Computed values

With PBEsol, we obtain for the (010) surface of Ni2GeSi (space group Pmc21) (5.6 Å film) a work function of 4.5 eV. With PBE, we obtain for a tetragonal ZnZrHf(110) slab (space group I4mm, #107) (slab thickness = 6.8 Å) a work function of 4.2 eV. Calculations on a rock-salt indium phosphide(110) slab (slab thickness = 7.8 Å) with PBE yield a work function of 4.9 eV. Experimentally, InP (F-43m) has a work function of 4.65 eV ((110) face). Calculations on a tetragonal Ga₂In₂K(100) slab (space group I4/mmm, #139) (slab thickness = 9.2 Å) with PBEsol yield a work function of 3.6 eV. With r2SCAN, we obtain for a tetragonal Pb₂Rh(101) slab (space group I4/mcm, #140) (slab thickness = 6.6 Å) a work function of 4.0 eV. Calculations on a rhombohedral Mo₂WNb₂(101̄1) slab (space group R3̄m, #166) (slab thickness = 11.3 Å) with LDA yield a work function of 3.2 eV. Calculations on an orthorhombic Nb₆AsP₅(010) slab (space group Imm2, #44) (slab thickness = 5.0 Å) with PBE yield a work function of 4.7 eV. Calculations on a monoclinic RhRu₂(001) slab (space group C2/m, #12) (slab thickness = 12.3 Å) with r2SCAN yield a work function of 4.9 eV. Calculations on a neutral lead-on-selenium antisite defect in a sheet of PbSnSSe (supercell size: 36 atoms) with LDA (remark: doubtful) yield a work function of 4.3 eV. Calculations on a γ-iron disilicide(111) slab (slab thickness = 9.3 Å) with RPBE yield a work function of 4.8 eV. In the lab, FeSi2 (Cmce) shows a work function of 4.7 eV (film, ultraviolet photoelectron spectroscopy). Calculations on an orthorhombic FeNi₃(100) slab (space group Pmmn, #59) (slab thickness = 8.0 Å) with PBE yield a work function of 4.7 eV. Calculations on an ultrathin sheet of monoclinic SnHfS₂Se₂ (space group P2/m, #10) (1 ML) with PBE+D3(BJ) yield a work function of 6.1 eV.